| crystal | symmetry | case | method | volume [Å³/atom] | expt. |
|---|---|---|---|---|---|
| rhombohedral ordered LiTa₀.₅Nb₀.₅O₃ | R3, #146 | at 10 GPa | DFT-PBE | 10 | - |
| Cu2ZnSiS4 | Pmn21 | - | DFT-PBEsol | 18 | volume 18.26 Å³/atom (296 K, diffraction) |